Al5PAs2Sb2 in R3m / PET-OMat-S (machine-learned potential) / lowest q = 0 optical phonon frequency ν_opt (minus sign if imaginary) 41.66 1/cm
ordered W0.5Mo0.5O2 in P-6m2 / r2SCAN+D3(BJ)-ATM / average volume per atom 11.5 Å^3/atom
MgCd2HgTe4 in Cm / PBE / hole conductivity effective mass (directional harmonic mean) 0.156 m₀ / Hill shear modulus 12.82 GPa / aggregate Young's modulus Y (VRH) 34.54 GPa / Poisson's ratio (Hill) 0.347 / polycrystalline longitudinal sound velocity 3.122 km/s
FeSi-type cobalt monosilicide, ε_biax = -1.5% in the (001) plane / PBEsol / crystallographic density D_x 6.973 g/cm³ / nearest-neighbor distance averaged over all atoms 2.284 Å / minimum first-shell distance around Si 2.284 Å / longest Si bond length in the first coordination shell 2.724 Å / strain perpendicular to the (001) plane 1.246 %; vs expt.: unstrained CoSi (P213): density = 6.58 g/cm³
4H-GeC in P63mc, started as P63mc (form 1) / LDA / ΔE relative to R-3m -100.4 meV per atom
NaCrO2 in R-3m / PBEsol (remark: doubtful) / electronic density of states near the Fermi level (within about 0.2 eV) 0.151 states/eV per atom / degree of spin polarisation around E_F 78.13 %
BiSbS3, 2D sheet / HSE06@PBE / IP 6.21 eV
BaSr2Ti3O9 in P-3m1 / SevenNet-l3i5 (machine-learned potential) / Hill shear modulus 98.81 GPa / aggregate Young's modulus Y (VRH) 246.9 GPa / stiffness matrix element C11 299.4 GPa / stiffness matrix element C12 99.05 GPa / stiffness matrix element C13 95.58 GPa / stiffness matrix element C33 299.9 GPa
Ni3Sn4 in C2/m, +1% axial strain in the [010] direction / PBE / lattice parameter a 12.28 Å / cell parameter along the b axis 4.140 Å / c 5.256 Å / crystallographic density D_x 8.387 g/cm³ / nearest-neighbor distance averaged over all atoms 2.614 Å / minimum first-shell distance around Ni 2.556 Å; vs expt.: Ni3Sn4 (C2/m): a = 12.214, b = 4.06, c = 5.219 Å (diffraction, on the paper's own axes); unstrained Ni3Sn4 (C2/m): density = 8.65 g/cm³ (298 K)
Ta2WCo9 in P-3m1 / RPBE (remark: doubtful: it includes the strain energy of another functional's geometry) / ΔE_f -0.12 eV atom⁻¹
AlB2P2Sb in P3m1 / PBE (remark: without LO-TO splitting) / maximum zone-center phonon frequency (no LO-TO splitting) 693 1/cm
rutile titanium dioxide in P4_2/mnm / PBEsol0 / calculated band gap E_g 3.97 eV; vs expt.: band gap = 3.0 eV (rutile, bulk)
TiTaCo6 in P4/mmm, +2% axial strain in the [100] direction / PBE / electronic density of states near the Fermi level (within about 0.2 eV) 1.068 states/eV per atom
Pb2HfTiO6 in Amm2 / mBJ (remark: doubtful) / CBM effective mass 1.40 m₀
TiNbCl6 in Fm-3m / PBEsol / electronic density of states near the Fermi level (within about 0.2 eV) 0.604 states/eV per atom
W4MoN5 in P-6m2, +1.6% biaxial strain in the (0001) plane, other dimensions held / PBEsol / nearest-neighbor distance averaged over all atoms 2.191 Å / minimum first-shell distance around W 2.163 Å / longest W bond length in the first coordination shell 2.206 Å
HfSTe in P6_3mc, in the MoSTe lattice / PBE+D3(BJ) / nearest-neighbor distance averaged over all atoms 2.608 Å / average distance from the Hf site to its 6 nearest neighbors 2.680 Å
AlPO4 (aluminum phosphate) in I-4, ε_biax = +1% in the (001) plane / PBEsol / average volume per atom 15.9 Å^3/atom; vs expt.: unstrained AlPO4 (I-4): volume = 12.94 Å³/atom (diffraction)
ScInO3 in R3c, 9 GPa / PBEsol / relative volume change -4.641 %
BN (boron nitride) in P6_3/mmc, ε_biax = -0.5% in the (0001) plane / vdW-DF-C09 (remark: doubtful) / hole conductivity effective mass (directional harmonic mean) 1.093 m₀
Cs2RbF3 in I4/mmm / SevenNet-l3i5 (machine-learned potential) / bulk elastic modulus 20 GPa
ZrPbGeSiO8 in P2 / PBEsol / calculated band gap E_g 1.65 eV
GeSe2, sheet / LDA / average in-plane Young's modulus Y_2D 51.75 N/m
anti-CdI2-type tantalum hemicarbide, ε_biax = +2% in the (0001) plane / PBEsol (remark: without LO-TO splitting) / maximum zone-center phonon frequency (no LO-TO splitting) 640 1/cm